Computed values

- PuBa2PoO6 (space group C2/m): DFT-r2SCAN average volume per atom 16.9 A^3/atom
- α-As2Te3 (space group C2/m): r2SCAN+rVV10 average volume per atom 29.3 A^3/atom [observed: volume = 28.47 Å³/atom (diffraction)]
- SnPdEu (space group Pnma): DFT-r2SCAN average volume per atom 23.7 A^3/atom
- In2Mg2BaN4 (space group C2/m): DFT-r2SCAN average volume per atom 15.3 A^3/atom
- AuMnTe4 (space group P2/m): DFT-r2SCAN average volume per atom 28.9 A^3/atom
- MgMnTe2 (space group P-3m1): r2SCAN+rVV10 average volume per atom 25.3 A^3/atom
- SrCN2 (space group I4/mcm): DFT-r2SCAN average volume per atom 14.0 A^3/atom [observed: SrCN2 (R-3m): volume = 17.12 Å³/atom (293 K, diffraction)]
- LiSbS2 (space group C2/c): DFT-HSE06 average volume per atom 21.5 A^3/atom